First-principles data

## Ag6AsPO8 (P23), at 8 GPa
DFT-PBEsol results
unit cell dimension a: 5.904 Å
ρ: 7.109 g/cm3
average distance from each atom to its closest neighbor: 1.869 Å
shortest P–X distance (X in the first shell): 1.555 Å
longest P–neighbour distance in the first coordination sphere: 1.555 Å
ΔV/V: -6.794 %

## chromium vanadate (CrVO4) (P-421m), biaxially strained by +2.4% in the (100) plane, cell otherwise fixed
DFT-PBE results
net magnetic moment μ: 0.50 μ_B/atom

## Pd4GeSi (P-6m2), at 4.5 GPa
DFT-PBE results
volume per atom: 14.5 A^3/atom

## η2-AlCu (C2/m), started as C2/m
DFT-PBE results
density of states within about 0.2 eV of the Fermi energy: 0.215 states/eV per atom
energy relative to the P-1 phase: 1.04 meV atom⁻¹

## HZO (HfZrO4) (Pc), uniaxial ε_[001] = +1%, ε⊥ = 0
DFT-PBE results
average distance from each atom to its closest neighbor: 2.071 Å
shortest Hf–X distance (X in the first shell): 2.045 Å
longest Hf–neighbour distance in the first coordination sphere: 2.309 Å

## CoFe2Ga (Fm-3m)
DFT-PBEsol results
volume per atom: 11.3 A^3/atom
lab value: volume = 11.99 Å³/atom (diffraction)

## Cr2OSe (R-3m)
DFT-PBEsol results
formation energy: -0.50 eV per atom

## InN3ScY (Imm2), +1.8% [001]/[100] shear strain
DFT-PBEsol results
remark: doubtful
reciprocal of the direction-averaged inverse hole effective mass: 0.628 m_e

## AuLiMgPd (F-43m)
PET-OMat-S (machine-learned potential) results
formation energy: -0.54 eV per atom

## HfSTe, sheet
DFT-r2SCAN results
electron affinity χ: 4.61 eV

## K2VNbO6 (Fm-3m)
DFT-r2SCAN results
formation energy: -2.58 eV per atom

## Fe4GeMgO8 (F-43m), spin-polarized, FM
DFT-r2SCAN results
density of states within about 0.4 eV of the Fermi energy: 0.392 states/eV per atom
spin polarization near the Fermi level: -99.93 %
largest on-site spin moment: 3.912 μB